RuCuAl₂ (space group Cmme); PBE; a-axis length: 5.107 Å; unit cell dimension b: 8.215 Å; c-axis lattice parameter: 5.162 Å; ρ: 6.704 g/cm3; mean nearest-neighbour distance: 2.560 Å; shortest Ru–X distance (X in the first shell): 2.567 Å
delta-gallium selenide (space group P6₃mc); PBE+D3(BJ); a-axis length: 3.772 Å; c-axis lattice parameter: 31.82 Å; ρ: 5.038 g/cm3; mean nearest-neighbour distance: 2.459 Å; vs observed: a = 3.755, c = 31.99 Å (4-layer polytype, crystal structure determination); GaSe (phase not stated): density = 5.03 g/cm³ (298 K)
In₂GeSiO₇ (space group Cm), (100) biaxial strain, ε = -0.75%; PBE; a-axis length: 6.762 Å; unit cell dimension b: 8.792 Å; c-axis lattice parameter: 4.851 Å; ρ: 5.214 g/cm3; mean nearest-neighbour distance: 1.771 Å; shortest In–X distance (X in the first shell): 2.114 Å
GeBi₂Sb₂Te₇ (space group P-3m1), (0001) biaxial strain, ε = -1.2%; rev-vdW-DF2; a-axis length: 4.294 Å; c-axis lattice parameter: 24.08 Å; ρ: 7.027 g/cm3; mean nearest-neighbour distance: 3.047 Å; shortest Bi–X distance (X in the first shell): 3.064 Å; maximum first-shell bond length around bismuth: 3.246 Å